DFT results

According to r2SCAN meta-GGA, B20 GaPt has a heat of formation of -0.67 eV/atom. In experiments on it, the formation enthalpy is -115 kJ/mol, or -0.594 eV per atom (give or take 0.024, by direct synthesis calorimetry).

According to r2SCAN meta-GGA, Na2B4O7 (I41cd) has a heat of formation of -2.53 eV/atom. Experimentally, Na2B4O7 (phase not stated) has a formation enthalpy of -2.623 eV/atom (298 K).